Simulation summary

formula  space group  case  method  remark  result  observed
ilmenite-type NaNbO$_{3}$  -  -2% biaxial strain in the (0001) plane  HSE06+BSE  -  ground-state direct-exciton binding energy 1.270 eV; excitation energy of the lowest-lying bright excitonic state 4.637 eV; index of refraction at 589 nm (excitons included) 2.113  -
Ba$_{4}$S$_{3}$O  C2/m  -  HSE06  -  calculated E$_{g}$ 2.87 eV  -
Sn$_{2}$Ge$_{3}$Se$_{6}$  C2  -  r2SCAN+rVV10  doubtful: it includes the strain energy of another functional's geometry  ΔE$_{f}$ -0.27 eV atom⁻¹  -
TiSi2-type TiGe$_{2}$  -  -1.5% uniaxial strain along [001]  PET-OMAD-S (machine-learned potential)  -  atomic volume 15.4 Å³/atom  unstrained TiGe2 (Fddd): volume = 15.97 Å³/atom (diffraction)
Hf$_{2}$Pt$_{2}$TlSb  I$\bar{4}$2d  -  LDA  doubtful: it includes the strain energy of another functional's geometry  ΔE$_{f}$ -0.81 eV atom⁻¹  -
La$_{2}$O$_{2}$Se  I4/mmm  +1% biaxial strain in the (001) plane  MS1  -  E$_{strained}$ − E$_{unstrained}$ 2.084 meV/atom; average in-plane stress (σ$_{xx}$ + σ$_{yy}$)/2 (tensile > 0) 1.744 GPa  -
Ca2Pb3O8  C2/m  at 15 GPa  HISS  -  calculated E$_{g}$ 3.61 eV  -
NiPt$_{2}$Zn  P4/mmm  -  vdW-DF-C09  -  atomic volume 13.4 Å³/atom  -